Calculated properties

the study of adsorption in the RPA (on RPBE's orbitals and structures) predicts that the (0 0 1) surface of HfNbSb in I4/mmm, No. 139 has an E$_{top}$ − E$_{other}$ for CO (RPA, most favorable other site) of -0.44 eV.
r²SCAN gives S$_\text{i}$ in N$_2$V$_3$ in R$\bar{3}$c, No. 167 (remark: with one N atom pushed out of its site) a relaxation volume of one S interstitial of 14.8 Å³.
the study of a defect (r2SCAN, against HSE06's band edges) predicts that F$_\text{i}$ in ilmenite-type GeO$_3$Zn has a defect formation energy at mid-gap under the most favorable growth conditions of 3.89 eV and a formation energy of the interstitial with the Fermi level at midgap, referenced to the pure element of 1.16 eV.
HSE06 with spin-orbit coupling where it matters, at 300 K predicts that Mg3HgO4 in Pm-3m has an electron density-of-states effective mass (HSE06) of 0.22 mₑ.
r2SCAN+rVV10 gives W in Im-3m a mean atomic volume of 15.8 Å^3/atom. Experimentally, it has a volume of 15.85 Å³/atom (diffraction).
HSE gives Ag$_2$F$_6$Pt in R$\bar{3}$, No. 148 a theoretical energy gap of 4.26 eV.
r²SCAN gives CRu$_{24}$Sc$_{36}$Zn$_{12}$ in Fmmm, No. 69 (spin-paired calculation) a mean atomic volume of 17.0 Å^3/atom.
r²SCAN gives Mn$_3$Pd$_7$ in C2/m, No. 12 an elongation of the crystal's equilibrium form of 1.003, an ECS flatness of 1, a relative area of the most exposed facet family in the Wulff construction of 35 %, a weighted surface energy of the Wulff shape of 1.59 J m⁻², a formation energy of a 5-nanometer particle of -0.221 eV/atom and an equilibrium crystal shape (ECS) sphericity Ψ of 0.93.
r2SCAN+rVV10 gives the (112) surface of YPd2Si2 in I4/mmm a surface formation energy of 1.68 J m⁻².
HSE predicts that Ca3Al3N5 in P-1 has an E$_{form}$ of -1.24 eV/atom.
r²SCAN predicts that neutral Va$_\text{W}$ in CsO$_8$TbW$_2$ in C2/c, No. 15 (W-rich growth conditions) has an energy of formation of 13.42 eV.
HSE06+D3 gives Au$_3$N$_{20}$O$_{56}$Y in P$\bar{1}$, No. 2 a mean atomic volume of 13.3 Å^3/atom.
band alignment in G0W0 (on r2SCAN's bands) predicts that the (1 0 0) surface of perovskite NaO$_3$Sb in Pnma, No. 62 (remark: about 1.5 eV less on a face of like energy) has an ionization energy (G0W0) of 8.47 eV, a depth of the G0W0 quasiparticle conduction band edge below the vacuum level of 4.71 eV and a G0W0 valence band offset (hole barrier) from rutile TiO$_2$ of 0.30 eV.
r²SCAN gives Cl$_\text{i}$ in D022 Al$_3$Ti in I4/mmm, No. 139 a binding energy of an extra chlorine atom to the host lattice of -3.48 eV, a relaxation volume of one Cl interstitial of 26.3 Å³ and a change in total cell magnetisation on addition of one chlorine atom of 0.00 μB.
r²SCAN gives the (1 1 0) surface of O$_{10}$Sn$_3$Ti$_2$ in P$\bar{4}$2$_1$m, No. 113 a VBM depth below vacuum of 7.74 eV.
r2SCAN+rVV10 gives monoclinic GaInO$_3$ in C2/m, No. 12 a total magnetic moment per atom of 0.00 μ_B/atom.